DFT results

Crystal	Space group	System	Functional	Remark	Result	experiment
Hf2Se2Si	R-3m, No. 166	-	r2SCAN meta-GGA	-	E_f -1.14 eV per atom	-
Cl6LuTl	R-3, No. 148	-	HSE06 hybrid DFT	-	computed minimum direct band gap 3.26 eV	-
N11Sc2TaTi6	P-1, No. 2	-	r2SCAN meta-GGA	-	E_f -1.73 eV per atom	-
B2 BeNi	-	-	r2SCAN meta-GGA	-	net transport spin polarization along the majority-spin direction 0.00 %; ωp,min over all directions 6.59 eV; highest Drude plasma frequency along any direction 6.59 eV; resistivity–mean free path product 7.5 10⁻¹⁶ Ω m²; minimum ρλ over the transport axes 7.5 10⁻¹⁶ Ω m²; ρλ along the worst axis 7.5 10⁻¹⁶ Ω m²	-
ordered LiBaSr0.5Ca0.5SiN3	Cc, No. 9	-	HSE06 hybrid DFT	-	computed bandgap 2.94 eV	-
NOTi2	I41/amd, No. 141	-	r2SCAN meta-GGA	-	net spin moment 0.00 μ_B/atom	-
AgF6Hf	C2/m, No. 12	-	r²SCAN+rVV10	-	mass density 4.80 g cm⁻³; formation energy ΔEcp relative to the most competing phases 113 meV per atom; cohesive energy Ec 4.86 eV per atom	-
C3Hf2Ti2	C2/m, No. 12	-	r2SCAN meta-GGA	-	cell volume per atom 12.8 Å³ per atom	-
AgCuSe	Cmcm, No. 63	-	r2SCAN meta-GGA	-	B0 44 GPa	-
LiAsTeO6	R3	-	r²SCAN+rVV10	-	B0 155 GPa	-
rocksaline MgN2W	-	-	r²SCAN, harmonic	-	lowest zone-center optical phonon frequency from r2SCAN (imaginary modes shown as negative) 93 cm^-1; frequency of the top phonon branch at Γ at the r2SCAN level, ignoring LO-TO splitting 807 cm^-1; ω_min at cell-doubling q-points (r2SCAN, negative if imaginary) 63 cm^-1; largest-magnitude imaginary frequency in the r2SCAN phonon spectrum (shown as negative, 0 if none) 0 cm^-1; maximum phonon frequency (r2SCAN) 807 cm^-1; first moment of the normalized r2SCAN phonon density of states 445 cm^-1	-
Ga4In2S9	P-4n2, No. 118	-	HSE06 hybrid DFT	-	computed minimum direct band gap 2.66 eV; computed SOC-corrected band gap 2.60 eV	-
AsC3Zr4	P63/mmc, No. 194	rich: C	r2SCAN meta-GGA	-	surface energy of the most stable facet and termination in the C-rich limit 1.51 J/m^2; work function of the most stable termination of the lowest-energy surface in the C-rich limit 5.13 eV	-
rutile TiO2	P42/mnm	-	r²SCANh	-	cell volume per atom 10.3 Å³ per atom	volume = 10.40 Å³/atom (diffraction)
Al3IrNb2	P63/mmc, No. 194	-	r2SCAN meta-GGA	-	E_f -0.70 eV per atom	-
ordered K0.5Li0.5FeSi2O6(001) surface	C2/m, No. 12	alternative slab cut	r²SCAN+U	may be polar	E_surf 1.88 J/m^2	-
Sb4ScY3	Pm-3m, No. 221	-	r²SCAN+rVV10	-	net spin moment 0.00 μ_B/atom	-
RhPd4HgCd4	R3m	-	HSE06+D3	-	E_f -0.48 eV per atom	-
Bi3IO4	P2/c, No. 13	-	HSE06 hybrid DFT	-	computed bandgap 3.26 eV	-
Bi3Br7Se(11-20) surface	P3m1, No. 156	-	r2SCAN meta-GGA	-	E_surf 0.22 J/m^2	-
InMnO6Sm2	P21/c, No. 14	-	r²SCAN+U	4f levels left out	computed bandgap 1.48 eV	-
LiMgAs	F-43m	-	r²SCAN+rVV10	-	net spin moment 0.00 μ_B/atom	-
Ba16Sr7HgU8O48	I4/mmm	-	r2SCAN meta-GGA	-	E_f -3.20 eV per atom	-
ordered GeTe0.5Se0.5(001) surface	Pmc21, No. 26	-	r²SCAN+rVV10	-	E_surf 0.24 J/m^2	-
F8MnNi	Imm2, No. 44	-	r²SCAN+rVV10	-	computed minimum direct band gap 1.06 eV	-
Fe5Hf3Mn3Ta	P3m1, No. 156	-	r2SCAN meta-GGA	-	B0 140 GPa	-
Br8CdMgSb4Si	Cm, No. 8	-	r²SCAN+rVV10	-	cell volume per atom 32.7 Å³ per atom	-
TiTa2Sn	P4/nmm	-	r2SCAN meta-GGA	-	cell volume per atom 18.9 Å³ per atom	-
Sr2PtGa3	P-6m2	-	r2SCAN meta-GGA	-	E_f -0.74 eV per atom	-
Be2I5Rb	P31m, No. 157	-	r²SCAN+rVV10	-	B0 14 GPa	-
BTa2	I4/mcm, No. 140	-	r2SCAN meta-GGA	-	B0 261 GPa	-
GeSi3C4	Pmn21	-	HSE06+D3	-	net spin moment 0.00 μ_B/atom	-